Calculated properties

Q: What does r²SCAN give for tetragonal MnZn2Ga (space group P4/mmm, No. 123)?
A: The G-modulus is 56 GPa and the elastic modulus (E) is 139 GPa.

Task: estimate the r2SCAN+rVV10 result for monoclinic Hf3C2O (space group C2/m, No. 12).
Answer: formation energy -1.72 eV per atom

Q: What does r²SCAN give for Sc2RuZn3 (space group R-3m)?
A: The ρ(300 K) for 8 nm × 8 nm wire from r2SCAN is 31.3 μΩ cm.

Q: What does Boltzmann equation in PET-MAD, on a structure that the potential relaxed and DFT didn't give for monoclinic Zn2Al2S5 (space group C2, No. 5) (temperature: 300, grain: 20)?
A: The direction-averaged κL for 20 nm grains at 300 K from the phonon BTE with an MLIP is 1.61 W/(m·K).

Task: estimate the G0W0 with spin-orbit coupling result for Ruddlesden–Popper Sr3Sn2O7 (space group Cmc2_1, No. 36).
Answer: computed band gap 4.72 eV

Task: estimate the r2SCAN+rVV10, without spin-orbit coupling, over all directions result for monoclinic CsHgI3 (space group C2/m, No. 12).
Answer: average electron effective mass 0.41 mₑ

Task: estimate the r2SCAN+rVV10 result for orthorhombic Ba2MnS3 (space group Pnma, No. 62).
Answer: maximum local magnetic moment 4.09 Bohr magnetons, saturation magnetisation μ_0M_s 0.00 T and energy of the lowest non-ferromagnetic order relative to the ferromagnetic state -50 meV per magnetic atom
Experimentally, Ba2MnS3 (Pnma) has an ordered moment of 3.38 μB (orthorhombic Pnma, single crystal, for Mn, 4 K, single-crystal neutron diffraction).

Task: estimate the r2SCAN+rVV10 result for the (100) surface of Li2MgGeTe4 (space group I-4).
Answer: γ_surf 0.45 J m⁻²

Q: What does HSE give for triclinic InSe3 (space group P1, No. 1)?
A: The computed band gap is 1.45 eV.

Task: estimate the Ziman's formula (on r2SCAN's electron-phonon coupling, with PBEsol's spin-orbit correction) result for Sc4GeTe3 (space group C2/m) (spin-orbit: if heavy).
Answer: r2SCAN phonon-limited temperature coefficient of resistivity α at 300 K with any correction for spin-orbit coupling 0.364 % per K

Q: What does r²SCAN give for rhombohedral Ca4HgSe5 (space group R3m, No. 160)?
A: The average volume per atom is 34.1 Å^3/atom.

Q: What does r2SCAN+rVV10 give for Ag3PS4 (space group Pmn21)?
A: The average volume per atom is 20.9 Å^3/atom.
Experiment gives Ag3PS4 (Pmn21) a volume of 21.32 Å³/atom (diffraction).

Q: What does r²SCAN give for orthorhombic Hf5Sn2 (space group Cmcm, No. 63)?
A: The formation energy is -0.29 eV per atom.

Task: estimate the Boltzmann equation in the hybrid HSE06 result for tetragonal Rb2HgSnTe4 (space group I-42m, No. 121).
Answer: κC/(κP + κC) at 300 K (phonon BTE, HSE06) 15.41 %, ratio of κL along the most conductive direction to that along the least conductive at 300 K (Boltzmann transport, HSE06) 2.88, lowest directional lattice thermal conductivity at 300 K from the Boltzmann transport equation with HSE06 0.31 W/(m·K), average phonon linewidth-to-frequency ratio at 300 K from the Boltzmann transport equation with HSE06 5.23 % and Tr(κph)/3 at 300 K at the HSE06 level 0.50 W/(m·K)

Q: What does Boltzmann equation in r2SCAN+U, with As's mass set to 31 give for monoclinic BaMn2O(AsO4)2 (space group C2, No. 5) (temperature: 300, mass of: As, mass: 31.0)?
A: The average phonon linewidth-to-frequency ratio at 300 K from the r2SCAN+U Boltzmann transport equation with the mass of one element modified is 1.98 %, the coherence fraction κC/κL at 300 K (r2SCAN+U, BTE, one element's mass changed) is 7.53 %, the four-phonon scattering fraction for heat-carrying phonons at 300 K (BTE, r2SCAN+U, one element's mass changed) is 7.4 % and the phonon MFP at 50% κL accumulation at 300 K from the r2SCAN+U BTE with the atomic mass of one element modified is 22.7 nm.

Task: estimate the r²SCAN result for β-Li2SnO3(001) surface.
Answer: γ_surf 0.86 J m⁻²

Task: estimate the r2SCAN+U result for the (111) surface of LiNiPO4 (space group Cmcm).
Answer: γ_surf 0.91 J m⁻²

Task: estimate the r²SCAN result for Sc3IrC4 (space group C2/m).
Answer: degree of current spin polarization (negative when minority-spin dominated) 0.00 %, minimum plasma frequency over all directions 1.28 eV, maximum plasma frequency over all directions 2.80 eV, resistivity × mean free path (ρλ) 42.7 10⁻¹⁶ Ω m², best-axis resistivity scaling figure of merit ρ0 × λ 26.6 10⁻¹⁶ Ω m² and ρλ along the worst axis 98.2 10⁻¹⁶ Ω m²

Task: estimate the r²SCAN result for orthorhombic La3Sn7 (space group Cmmm, No. 65).
Answer: width of the hyperbolic energy window 0.00 eV, metric chroma (C*) 3, CIELAB lightness 81, a* (CIE 1976 L*a*b*) 3, b* value 0.0 and lowest of the three principal plasma energies 2.83 eV

Task: estimate the r²SCAN result for cubic ScPd (space group Fm-3m, No. 225).
Answer: formation energy -0.61 eV per atom
In experiments on ScPd (Pm-3m), the formation enthalpy is -178.6 kJ/mol (powder, direct synthesis calorimetry).

Task: estimate the derived from AMSET without the carriers' screening of phonons (r2SCAN's bands fitted to HSE06's, with spin-orbit coupling), and from the phonons' Boltzmann equation (r2SCAN+rVV10) result for rhombohedral PbSiO3 (space group R-3, No. 148).
Answer: peak n-type ZT at 900 K with the lattice thermal conductivity scaled from 300 K 0.115

Q: What does r2SCAN+rVV10 give for Zn3TeSe2 (space group Cc)?
A: The bulk modulus B is 62 GPa.

Task: estimate the r²SCAN result for hexagonal W2GaC(10-10) surface (space group P6_3/mmc, No. 194).
Answer: γ_surf 1.60 J m⁻²

Task: estimate the r²SCAN result for tetragonal LaYIn6 (space group P4/mmm, No. 123).
Answer: net spin moment 0.00 μB per atom

Q: What does r²SCAN give for monoclinic Cu2Ga2TeSe3 (space group C2, No. 5)?
A: The κL along the highest-κ direction at 300 K (r2SCAN, BTE) is 7.66 W/(m·K).

Task: estimate the r²SCAN result for AgCuAl2S4 (space group I-4) (temperature: 300).
Answer: c-axis κ_lat at 300 K from first-principles Boltzmann transport (r²SCAN) 1.78 W/(m·K)

Q: What does r2SCAN+U give for triclinic SrNi2(PO4)2 (space group P-1, No. 2)?
A: The mean free path at which the normalized cumulative κph reaches 0.5 at 300 K in r²SCAN+U BTE calculations is 23.0 nm and the Γ_4ph/Γ_total of heat-carrying phonons at 300 K (r2SCAN+U, BTE) is 12.3 %.

Q: What does PBEsol+U give for ScNb2O6 (space group P21/c)?
A: The static dielectric constant is 31.7.

Task: estimate the a thermal average over PBEsol's bands (fitted to HSE06's) result for tetragonal BaSm2PtO5 (space group P4/mbm, No. 127).
Answer: electron conductivity mass m*c from the HSE06 band structure 0.697 mₑ

Task: estimate the r²SCAN result for orthorhombic Ba3Au2Sn3(021) surface (space group Cmcm, No. 63).
Answer: γ_surf 0.61 J m⁻²

Q: What does r2SCAN's bands fitted to HSE06's (with spin-orbit coupling) give for orthorhombic Mg2ZnSe2S (space group Cmc2_1, No. 36)?
A: The energy gap Eg of the band structure used, at the HSE06+SOC level is 3.50 eV.

Q: What does Boltzmann equation in r2SCAN, with Te's mass set to 32 give for rhombohedral Y2SiTe (space group R-3m, No. 166) (temperature: 300, mass of: Te, mass: 32.0) (remark: without scattering by electrons; metallic, and in good metals electrons carry most of the heat; the lattice part leaves out scattering by electrons, so may be too high)?
A: The κl,avg (300 K, BTE, r2SCAN, mass of one element modified) is 13.83 W/(m·K), the largest eigenvalue of κ_lat (r2SCAN, phonon BTE, T = 300 K, one element's mass altered) is 15.12 W/(m·K), the κ_lat along the lowest-conductivity axis (T = 300 K, BTE, r²SCAN, mass of one atomic species changed) is 11.26 W/(m·K), the lattice thermal conductivity anisotropy κ_max/κ_min at 300 K with one element's mass changed (BTE, r2SCAN) is 1.34, the direction-averaged κL at 300 K without isotope scattering (r2SCAN phonon BTE, modified atomic mass for one element) is 13.95 W/(m·K) and the lattice thermal conductivity along the a axis at 300 K from the Boltzmann transport equation in r2SCAN with the atomic mass of one element changed is 15.12 W/(m·K).